Task: estimate the r2SCAN result for the (11-20) surface of ZrCuSn in P-6m2 (4.4 Å film).
Answer: work function 4.51 eV

Task: estimate the r2SCAN result for monoclinic MgPbAsO4F in C2/c, #15.
Answer: electron effective mass 0.97 electron masses

Task: estimate the MACE-MPA-0 (machine-learned potential) result for Mg3Zn5S3O2SeTe2 in Pmm2.
Answer: formation energy -1.03 eV per atom

Q: What does PET-OMAD-S (machine-learned potential) give for an yttrium atom occupying a calcium lattice site in rhombohedral NiCaO3 in R-3c, #167 (1 in 8)?
A: The substitution energy is -3.62 eV.

Q: What does r2SCAN give for Zr4Fe3RuCo16 in P-43m?
A: The magnetic moment is 1.40 μB per atom.

Task: estimate the AK13 result for a carbon atom occupying an oxygen lattice site (6-fold site) in orthorhombic perovskite potassium niobate (1 in 18) (remark: doubtful: differences from other cells or methods may come from unequal k-meshes, smearings or other settings).
Answer: largest spin moment on one atom 0.794 μB

Q: What does MACE-MPA-0 (machine-learned potential) give for tetragonal Al2Y4O in I4/mmm, #139?
A: The bulk modulus is 63 GPa.

Task: estimate the MGGAC result for rhombohedral RbCsO in R3m, #160 (remark: doubtful).
Answer: hole mass (harmonic mean over directions) 5.896 m_e

Q: What does SOGGA give for a neutral Zr vacancy in ZrRh2Cu in Fm-3m (32-atom cell)?
A: The density of states within about 0.4 eV of the Fermi level is 0.779 states/eV per atom.

Task: estimate the PBEsol+DMFT result for the (001) surface of Ti3CuAl2 in P2/m (6.8 Å film).
Answer: computed band gap 0.00 eV

Task: estimate the MACE-MPA-0 (machine-learned potential) result for YTaO4 in Pmn21.
Answer: shear modulus (Hill average) 47.33 GPa, Young's modulus (Hill average) 124.9 GPa, Poisson's ratio (Hill average) 0.319, longitudinal speed of sound in a polycrystal 5.000 km/s, transverse speed of sound in a polycrystal 2.576 km/s and elastic Debye temperature 365.6 K
Experimentally, YTaO4 (P2/c) has a Young's modulus of 182 GPa (film, nanoindentation).

Task: estimate the PBEsol result for an aluminum atom occupying a manganese lattice site in triclinic BiMnAsO5 in P-1, #2 (1 in 4) (remark: doubtful: the moment doesn't fit the electron count, so bands are partly filled on this k-mesh).
Answer: net spin moment of the cell 4.667 μB and largest spin moment on one atom 4.180 μB

Q: What does r2SCAN give for the (10-11) surface of MnPt2Al4 in R-3m (10.8 Å film)?
A: The density of states within about 0.2 eV of the Fermi level is 0.416 states/eV per atom, the spin polarisation near the Fermi level is -16.45 % and the largest spin moment on one atom is 3.728 μB.

Q: What does HSE06 give for a neutral germanium vacancy defect (next to 2 Ge and 2 Si) in orthorhombic Ge2Si3 in Imma, #74 (50-atom cell, Ge-rich) (remark: doubtful: it includes the strain energy of another functional's geometry)?
A: The formation energy is 3.76 eV.

Task: estimate the PET-OMat-S (machine-learned potential) result for rhombohedral Co4Hg3CuS8 in R-3m, #166.
Answer: formation energy -0.25 eV per atom

Q: What does HISS give for the (110) face of tetragonal CuAg9 in P4/m, #83 (18.0 Å film) (remark: doubtful)?
A: The density of states within about 0.2 eV of the Fermi level is 0.232 states/eV per atom.

Task: estimate the HSE06 result for the (001) face of orthorhombic Pt3Si in Pnma, #62 (13.8 Å film) (remark: doubtful: it includes the strain energy of another functional's geometry).
Answer: surface energy 1.85 J/m²

Task: estimate the r2SCAN result for VRuRh4 in P2/m.
Answer: volume 13.5 Å³ per atom

Q: What does MS-B86bl give for monoclinic Cu2ThBa2Se5 in C2/m, #12 (remark: doubtful: it includes the strain energy of another functional's geometry)?
A: The formation energy is -1.44 eV per atom.

Task: estimate the LDA result for trigonal Sn6SSeTe4 in P-3m1, #164.
Answer: computed gap between filled and empty levels 0.025 eV

Task: estimate the SevenNet-0 (machine-learned potential) result for BaLa2SnO6 in P21/c.
Answer: shear modulus (Hill average) 40.83 GPa, Young's modulus (Hill average) 106.9 GPa, Poisson's ratio (Hill average) 0.309, longitudinal speed of sound in a polycrystal 4.889 km/s, transverse speed of sound in a polycrystal 2.571 km/s and elastic Debye temperature 333.3 K

Q: What does LDA give for the (101) face of tetragonal CuAuPd4 in P4/mmm, #123 (10.7 Å film)?
A: The work function is 5.28 eV.

Q: What does r2SCAN+D3(BJ) give for the (010) surface of CdZnS2 in Pmc21 (13.8 Å film)?
A: The ionization energy is 6.08 eV.

Task: estimate the HSE06 result for cubic BiZr in P213, #198 (remark: doubtful: it includes the strain energy of another functional's geometry).
Answer: formation energy -0.53 eV per atom

Task: estimate the LDA result for Ga substituting for Pt in RhPtCu2 in P4/mmm (1 in 8).
Answer: density of states within about 0.4 eV of the Fermi level 1.258 states/eV per atom

Task: estimate the LDA result for the (010) face of monoclinic AgRb2Cl7 in C2/m, #12 (13.7 Å film).
Answer: electron affinity 6.20 eV

Task: estimate the HSE06 result for the (001) face of orthorhombic Rh5Sc6Ge in Immm, #71 (13.7 Å film).
Answer: work function 3.79 eV

Task: estimate the PBEsol result for a slab cut parallel to the (110) plane of Au3Pt (about 8 Å thick ({100} on the underlying cubic axes), with Ag for the outermost Au).
Answer: computed band gap 0.00 eV

Task: estimate the PET-OMAD-S (machine-learned potential) result for monoclinic Ti3Ta5Si8 in Cm, #8.
Answer: volume 14.8 Å³ per atom

Task: estimate the rVV10 result for a neutral copper interstitial in monoclinic GaIn3Te2Se2 in Pm, #6 (32-atom cell).
Answer: computed gap between filled and empty levels 0.000 eV

Task: estimate the PBEsol result for CaMgAu4In2 in R-3m.
Answer: formation energy -0.50 eV per atom

Task: estimate the PBEsol result for Rh2Co3Ni in P3m1.
Answer: bulk modulus 247 GPa